Computed values

At the HSE06 hybrid DFT level, B8 magnesium telluride shows an average volume per atom of 26.1 Å3/atom. Experimentally, MgTe (P63mc) has a volume of 33.00 Å³/atom (diffraction).
According to r2SCAN meta-GGA, a neutral vacancy on the La sublattice (V_La) (next to 2 As and 4 Se) in La₂AsSe (space group P4/mmm) (32-atom supercell, elemental reference states) (remark: doubtful) has an energy of formation of 3.04 eV.